compound & space group & case & functional & remark & result & measured \\
\hline
CdI2-type hafnium diselenide & - & - & PBE+D3(BJ) & - & lattice parameter a 3.715 Å; lattice constant c 6.078 Å; D_calc 7.689 g/cm3; average nearest-neighbor distance ⟨dNN⟩ 2.666 Å; minimum pair distance r_min around Hf sites 2.666 Å & a = 3.74, c = 6.14 Å (1T), density 7.46 g/cm³ \\
B4N3P & No. 8 & strained +2.4% in shear between [010] and [100] & GFN1-xTB (tight binding) & - & harmonic average of the effective mass of holes over crystal directions 0.545 m0; strain energy Es 2.721 meV/atom; shear stress τ 4.887 GPa & - \\
Ni-Al compound NiAl7 & No. 65 & ε_[100] = -1%, uniaxial & DFT (PBE) & - & lattice parameter a 7.594 Å; cell length b 11.68 Å; lattice constant c 2.781 Å; D_calc 3.333 g/cm3; average nearest-neighbor distance ⟨dNN⟩ 2.624 Å; shortest Al–neighbor distance in the first coordination shell 2.570 Å & - \\
In6P3As2Sb & P-4m2 & at 4 GPa & DFT (PBEsol) & - & calculated minimum direct band gap 0.145 eV & - \\
W2CrO9 & Cmmm & - & r2SCAN meta-GGA & - & cell volume per atom 14.2 Å³/atom & - \\
SiC7 & P-43m & +1.6% biaxial strain in the (001) plane & PET-OMat-S (machine-learned potential) & - & minimum optical phonon frequency ω_min at the Γ point (imaginary modes negative) 523.0 cm^-1 & - \\
YScGaN3 (yttrium scandium gallium nitride) & No. 44 & in the YScAlN3 lattice & SCAN & - & harmonic average of the effective mass of holes over crystal directions 0.456 m0 & - \\
CdZnS2 (cadmium zinc sulfide) & No. 156 & - & HSE06@PBE & - & calculated VBM–CBM gap 2.44 eV & - \\
C49-titanium disilicide & - & -3% uniaxial deformation along [010], cell otherwise fixed & DFT (PBE) & - & average nearest-neighbor distance ⟨dNN⟩ 2.501 Å; shortest Ti–neighbor distance in the first coordination shell 2.579 Å; longest Ti–X distance (X = first-shell neighbor) 2.780 Å & - \\
tetragonal tungsten disilicide & - & biaxially strained by -1.5% in the (100) plane, cell otherwise fixed & MACE-MPA-0 (machine-learned potential) & - & minimum optical phonon frequency ω_min at the Γ point (imaginary modes negative) 259.1 cm^-1 & - \\
manganese(II) oxide (MnO) & No. 26 & - & DFT (PBEsol) & - & cell volume per atom 12.2 Å³/atom & MnO (Fm-3m): volume 10.96 Å³/atom (diffraction) \\
GeN2Zr & No. 123 & - & MACE-MPA-0 (machine-learned potential) & - & E_f -0.46 eV/atom & - \\
As2PbSi & No. 156 & - & r2SCAN meta-GGA & doubtful: it includes the strain energy of another functional's geometry & E_f 0.25 eV/atom & - \\
GeNiSTe & No. 160 & - & PET-OMat-S (machine-learned potential) & - & cell volume per atom 19.0 Å³/atom & - \\
double perovskite AgBr6Cs2Ga & - & - & DFT (PBE) & - & D_calc 4.628 g/cm3; average nearest-neighbor distance ⟨dNN⟩ 2.894 Å; lattice parameter a 10.98 Å; average Ga-site bond length (6 nearest neighbors) 2.614 Å & - \\
trigonal cesium antimony bromide & - & - & PBE+D4 & - & cell volume per atom 38.2 Å³/atom & volume 37.80 Å³/atom (diffraction) \\
CoAu2CdZn4 & R-3m & - & DFT (PBEsol) & - & cell volume per atom 14.8 Å³/atom & - \\
La2Au4GaSb (lanthanum gold gallium antimonide) & No. 166 & -2.4% isotropic strain within the (10-10) plane & DFT (PBEsol) & - & lattice parameter a 5.189 Å; lattice constant c 23.67 Å; D_calc 11.80 g/cm3; average nearest-neighbor distance ⟨dNN⟩ 2.851 Å; shortest La–neighbor distance in the first coordination shell 2.972 Å; longest La–X distance (X = first-shell neighbor) 3.617 Å & - \\
GaAl3O6 & R3 & -2% uniaxial strain along [0001] & AM05 & doubtful: it includes the strain energy of another functional's geometry & strain energy Es 0.004 meV/atom & - \\
Al5As2P3 & No. 119 & - & GFN1-xTB (tight binding) & - & bulk modulus 69 GPa & - \\
BiSbTe2Se & - & sheet & r2SCAN meta-GGA & doubtful & IP 5.79 eV & - \\
Sn6SiC5 & Cm & at 6 GPa & DFT-LDA & - & calculated VBM–CBM gap 0.00 eV & - \\
W2MoO9 (tungsten molybdenum oxide) & No. 65 & +3% isotropic strain within the (010) plane & DFT-LDA & - & calculated VBM–CBM gap 0.16 eV & - \\
HfTa3C4 (hafnium tantalum carbide) & No. 221 & - & PET-OMAD-S (machine-learned potential) & - & longitudinal acoustic velocity (polycrystalline average) 5.949 km/s; isotropic aggregate VS 3.362 km/s; Debye temperature from elastic constants 497.6 K & - \\
niobium pentoxide (Nb2O5) & No. 25 & -1.6% isotropic strain within the (010) plane & DFT (PBEsol) & - & average in-plane stress (tensile positive) -7.852 GPa & - \\
C2NTaZr2 & No. 156 & - & DFT (PBE) & - & mean density of states in a window of roughly ±0.2 eV centred on EF 0.299 states/eV per atom & - \\
Pb3S3Se2Zn2 & No. 8 & - & DFT (PBEsol) & - & electron effective mass m* 0.41 m0 & - \\
LaLuAl2O6 (lanthanum lutetium aluminum oxide) & No. 51 & -1.2% isotropic strain within the (010) plane & PBE+D3(BJ) & - & electron effective mass m* 0.67 m0 & - \\
CoPtSi4 & P4/mmm & on the lattice of CoNiSi4 & DFT (PBEsol) & - & average nearest-neighbor distance ⟨dNN⟩ 2.272 Å; average Pt-site bond length (8 nearest neighbors) 2.383 Å & - \\
Ge2Pd3Pt2V3 & No. 156 & - & DFT (PBEsol) & - & cell volume per atom 16.6 Å³/atom & - \\
copper tungsten sulfide (Cu2WS4) & - & atomically thin sheet, ε_biax = +2% in plane & DFT (PBEsol) & - & strain energy Es 6.113 meV/atom; average in-plane stress σ2D (+ tensile, − compressive) 1.219 N/m & - \\
GeO4Si & No. 1 & - & DFT (PBEsol) & doubtful & harmonic average of the effective mass of holes over crystal directions 5.367 m0 & - \\